CsCl-type RhIn (Pm-3m) by MACE-MPA-0 (machine-learned potential) -> shear modulus (Hill average) 46.77 GPa, Young's modulus (Hill average) 126.5 GPa, elastic constant C11 172.8 GPa, elastic constant C12 127.1 GPa, elastic constant C44 75.26 GPa, Poisson's ratio (Hill average) 0.352
InGaAlAs<sub>3</sub> (P3m1) by MACE-MPA-0 (machine-learned potential) -> shear modulus (Hill average) 25.78 GPa, Young's modulus (Hill average) 67.56 GPa, elastic constant C11 103.0 GPa, elastic constant C12 41.92 GPa, elastic constant C13 32.47 GPa, elastic constant C33 115.0 GPa
TiNbCo<sub>4</sub>Al<sub>2</sub> (P-4m2) by PET-OMat-S (machine-learned potential) -> shear modulus (Hill average) 33.59 GPa, Young's modulus (Hill average) 94.73 GPa, elastic constant C11 207.4 GPa, elastic constant C12 203.0 GPa, elastic constant C13 128.2 GPa, elastic constant C33 249.1 GPa
CdZnSi<sub>4</sub>O<sub>10</sub> (Amm2) by MACE-MPA-0 (machine-learned potential) -> shear modulus (Hill average) 69.86 GPa, Young's modulus (Hill average) 184.0 GPa, Poisson's ratio (Hill average) 0.317, longitudinal speed of sound in a polycrystal 7.628 km/s, transverse speed of sound in a polycrystal 3.947 km/s, elastic Debye temperature 602.3 K
IrNi<sub>3</sub>Si<sub>8</sub> (Cmmm) by SevenNet-0 (machine-learned potential) -> shear modulus (Hill average) 11.81 GPa, Young's modulus (Hill average) 34.52 GPa, Poisson's ratio (Hill average) 0.461, longitudinal speed of sound in a polycrystal 5.249 km/s, transverse speed of sound in a polycrystal 1.415 km/s, elastic Debye temperature 199.9 K
alpha-Ti (P63/mmc) by GFN1-xTB (tight binding) -> shear modulus (Hill average) 55.89 GPa, Young's modulus (Hill average) 149.4 GPa, elastic constant C11 242.4 GPa, elastic constant C12 119.0 GPa, elastic constant C13 106.1 GPa, elastic constant C33 227.6 GPa [experiment: shear modulus = 44 GPa (hexagonal), Young's modulus = 116 GPa (ultrasonic pulse-echo), C11 = 162 GPa (hcp alpha, single crystal, ultrasonic), C12 = 92 GPa (α, hexagonal close-packed, single crystal, 298 K, adiabatic), C13 = 69 GPa (hcp), C33 = 181 GPa (hcp)]
MgHg<sub>3</sub>S<sub>2</sub>Se<sub>2</sub> (Amm2) by SevenNet-0 (machine-learned potential) -> shear modulus (Hill average) 12.57 GPa, Young's modulus (Hill average) 34.48 GPa
In<sub>2</sub>SeS (P-6m2) by LDA -> shear modulus (Hill average) 16.72 GPa, Young's modulus (Hill average) 42.73 GPa, elastic constant C11 77.36 GPa, elastic constant C12 27.58 GPa, elastic constant C13 16.56 GPa
GeSSe (P3m1) by MACE-MPA-0+D3(BJ) (machine-learned potential) -> shear modulus (Hill average) 18.81 GPa, Young's modulus (Hill average) 49.35 GPa, elastic constant C11 127.4 GPa, elastic constant C12 53.94 GPa, elastic constant C13 13.73 GPa, elastic constant C33 44.82 GPa
ScAl3O6 (R3) by PBEsol -> shear modulus (Hill average) 119.7 GPa, Young's modulus (Hill average) 303.6 GPa, elastic constant C11 410.1 GPa, elastic constant C12 171.3 GPa, elastic constant C13 115.1 GPa
InY<sub>2</sub>AlN<sub>4</sub> (P3m1) by PET-OMat-S (machine-learned potential) -> shear modulus (Hill average) 33.67 GPa, Young's modulus (Hill average) 92.18 GPa, elastic constant C11 166.5 GPa, elastic constant C12 95.18 GPa, elastic constant C13 91.99 GPa, elastic constant C33 162.9 GPa
half-Heusler VRuSb by PBE -> shear modulus (Hill average) 48.37 GPa, Young's modulus (Hill average) 132.0 GPa, elastic constant C11 232.9 GPa, elastic constant C12 127.4 GPa, elastic constant C44 45.64 GPa
Cu<sub>2</sub>Cd<sub>2</sub>N (P4/mmm) by PET-OMat-S (machine-learned potential) -> shear modulus (Hill average) 16.31 GPa, Young's modulus (Hill average) 45.29 GPa, elastic constant C11 163.8 GPa, elastic constant C12 114.2 GPa, elastic constant C13 48.11 GPa, elastic constant C33 46.87 GPa
wurtzite GaSb (P6<sub>3</sub>mc) by LDA -> shear modulus (Hill average) 32.23 GPa, Young's modulus (Hill average) 80.46 GPa, elastic constant C11 102.5 GPa, elastic constant C12 35.55 GPa, elastic constant C13 21.65 GPa, elastic constant C33 116.7 GPa [experiment: GaSb (F-43m): shear modulus = 34 GPa (polycrystal, 298 K); GaSb (sphalerite, F-43m): Young's modulus = 76 GPa]
Ta<sub>3</sub>Al<sub>5</sub> (P4/mmm) by PET-OMAD-S (machine-learned potential) -> shear modulus (Hill average) 73.67 GPa, Young's modulus (Hill average) 187.8 GPa, elastic constant C11 191.8 GPa, elastic constant C12 131.8 GPa, elastic constant C13 90.83 GPa, elastic constant C33 239.6 GPa
MgCoO<sub>2</sub> (Ama2) by MACE-MPA-0 (machine-learned potential) -> shear modulus (Hill average) 38.30 GPa, Young's modulus (Hill average) 102.6 GPa
MgCo<sub>3</sub>O<sub>4</sub> (P2/m) by rigid-ion Morse (force field) (remark: doubtful) -> shear modulus (Hill average) 96.03 GPa, Young's modulus (Hill average) 240.4 GPa, Poisson's ratio (Hill average) 0.252, longitudinal speed of sound in a polycrystal 7.086 km/s, transverse speed of sound in a polycrystal 4.081 km/s, elastic Debye temperature 636.1 K
CoIrNi<sub>2</sub>Si<sub>4</sub> (Pm) by MACE-MPA-0 (machine-learned potential) -> shear modulus (Hill average) 79.51 GPa, Young's modulus (Hill average) 206.7 GPa
In<sub>2</sub>GaN<sub>2</sub>As (P3m1) by PET-OMat-S (machine-learned potential) -> shear modulus (Hill average) 34.28 GPa, Young's modulus (Hill average) 90.88 GPa, elastic constant C11 127.9 GPa, elastic constant C12 64.10 GPa, elastic constant C13 59.61 GPa, elastic constant C33 162.5 GPa
w-BN (P63mc) by rVV10 -> shear modulus (Hill average) 376.8 GPa, Young's modulus (Hill average) 839.1 GPa, energy relative to the P-6m2 structure 113.2 meV/atom, Poisson's ratio (Hill average) 0.114, Vickers hardness (empirical estimate) 56.90 GPa [experiment: Knoop hardness = 3400 kgf/mm² (wurtzite); BN (cubic, F-43m): shear modulus = 405 GPa (polycrystal, 298 K, binderless sintered, grain size 2-12 um), Poisson's ratio = 0.15; BN (hexagonal, P63/mmc): Young's modulus = 84 GPa (ceramic)]
Ga<sub>6</sub>N<sub>5</sub>As (P3m1) by MACE-MPA-0 (machine-learned potential) -> shear modulus (Hill average) 56.71 GPa, Young's modulus (Hill average) 145.6 GPa, elastic constant C11 202.5 GPa, elastic constant C12 61.16 GPa, elastic constant C13 65.55 GPa, elastic constant C33 222.2 GPa
wurtzite SiGe (P6<sub>3</sub>mc) by MACE-MPA-0 (machine-learned potential) -> shear modulus (Hill average) 46.43 GPa, Young's modulus (Hill average) 116.0 GPa, energy relative to the Pmc21 structure 14.52 meV/atom
YZnFeO<sub>4</sub> (R3m) by PET-OMat-S (machine-learned potential) -> shear modulus (Hill average) 56.69 GPa, Young's modulus (Hill average) 150.3 GPa, elastic constant C11 221.2 GPa, elastic constant C12 108.2 GPa, elastic constant C13 109.3 GPa, elastic constant C33 200.5 GPa
Ga<sub>2</sub>InC<sub>2</sub> (I4/mmm) by MACE-MPA-0 (machine-learned potential) -> shear modulus (Hill average) 38.08 GPa, Young's modulus (Hill average) 102.9 GPa, elastic constant C11 220.4 GPa, elastic constant C12 83.20 GPa, elastic constant C13 75.96 GPa, elastic constant C33 148.0 GPa
W<sub>2</sub>Ta<sub>2</sub>GeSi<sub>7</sub> (Pm) by MACE-MPA-0 (machine-learned potential) -> shear modulus (Hill average) 153.1 GPa, Young's modulus (Hill average) 376.5 GPa
Ga<sub>6</sub>PAs<sub>5</sub> (P3m1) by PET-OMAD-S+D3(BJ) (machine-learned potential) -> shear modulus (Hill average) 39.25 GPa, Young's modulus (Hill average) 99.65 GPa, elastic constant C11 129.7 GPa, elastic constant C12 54.05 GPa, elastic constant C13 31.67 GPa, elastic constant C33 154.1 GPa
Cd<sub>3</sub>In<sub>2</sub>O<sub>6</sub> (R3m) by SevenNet-0 (machine-learned potential) -> shear modulus (Hill average) 24.03 GPa, Young's modulus (Hill average) 67.21 GPa, elastic constant C11 148.1 GPa, elastic constant C12 107.2 GPa, elastic constant C13 80.60 GPa, elastic constant C33 158.9 GPa
trigonal Se by rev-vdW-DF2 -> shear modulus (Hill average) 15.80 GPa, Young's modulus (Hill average) 38.93 GPa, elastic constant C11 30.26 GPa, elastic constant C12 8.80 GPa, elastic constant C13 23.83 GPa [experiment: shear modulus = 9.2 GPa (trigonal, isotropic value for single-crystal data), Young's modulus = 24 GPa, C11 = 18.6 GPa (trigonal, single crystal, 298 K), C12 = 6.6 GPa (at room temperature, on a single crystal), C13 = 20.2 GPa (single crystal)]
Li<sub>2</sub>AuP (Cmcm) by PBE+D3(BJ) (remark: doubtful: the cell is unstable against strain in DFT) -> shear modulus (Hill average) 19.90 GPa, Young's modulus (Hill average) 52.42 GPa, Poisson's ratio (Hill average) 0.317, longitudinal speed of sound in a polycrystal 3.395 km/s, transverse speed of sound in a polycrystal 1.758 km/s, elastic Debye temperature 234.6 K
MnFe4Pt2Co3 (Pm) by PET-OMat-S (machine-learned potential) -> shear modulus (Hill average) 67.50 GPa, Young's modulus (Hill average) 180.7 GPa, Poisson's ratio (Hill average) 0.338, longitudinal speed of sound in a polycrystal 4.993 km/s, transverse speed of sound in a polycrystal 2.468 km/s, elastic Debye temperature 353.8 K
In<sub>4</sub>As<sub>3</sub>N (P-43m) by PBE (remark: doubtful: differences from other cells or methods may come from unequal k-meshes, smearings or other settings) -> shear modulus (Hill average) 24.98 GPa, Young's modulus (Hill average) 65.66 GPa, elastic constant C11 83.17 GPa, elastic constant C12 46.86 GPa, elastic constant C44 30.92 GPa
K<sub>2</sub>TiO<sub>3</sub> (Immm) by MACE-MPA-0 (machine-learned potential) -> shear modulus (Hill average) 43.95 GPa, Young's modulus (Hill average) 110.0 GPa, Poisson's ratio (Hill average) 0.251, longitudinal speed of sound in a polycrystal 6.194 km/s, transverse speed of sound in a polycrystal 3.571 km/s, elastic Debye temperature 490.1 K